the Fe₃GeH (110) surface (Pm3̄m) was studied in r²SCAN, where its vacuum work function equals 4.45 eV.
Within r²SCAN, W2B (I41/amd) is found to have an E_f of -0.24 eV per atom. In the lab, W2B (I4/mcm) shows a formation enthalpy of -87 kJ/mol (single crystal).
Within PBEsol, ScNb2C2 (R-3m) is found to have a V/N of 13.2 Å³/atom.
Within PET-MAD, harmonic, on a structure that the potential relaxed and DFT didn't, AsTeO₄Br (P2₁/m) is found to have a lowest Γ-point optical phonon frequency from a machine-learned potential (negative if imaginary) of 31 cm-1, a MLIP highest zone-center phonon frequency without the non-analytical correction of 925 cm-1, a lowest phonon frequency at cell-doubling wavevectors from a machine-learning potential (negative if imaginary) of -69 cm-1, a largest imaginary phonon frequency from a machine-learning potential (given as negative, 0 if none) of -69 cm-1 and an upper limit of the phonon spectrum predicted by an ML potential of 955 cm-1.
Ba₆Ca₃SiSb₂N₂ (P3̄m1) was studied in r2SCAN+rVV10 (remark: the magnetic order is undecided), where its magnetic moment per atom equals 0.07 Bohr magnetons per atom.
Within r²SCAN, MnAs (P4/nmm) is found to have a magnetic moment per atom of 0.00 Bohr magnetons per atom. As measured, MnAs (P63/mmc) has a saturation moment per atom of 1.8 μB (polycrystal, 2 K, SQUID magnetometry).
Within HSE06, MgZrN₂ (R3̄m) is found to have a magnetic moment per atom of 0.00 Bohr magnetons per atom.
Within r2SCAN+rVV10, the YZr₂NbFe₈ (101) surface (P4̄m2) is found to have a γ_surf of 2.53 J m⁻².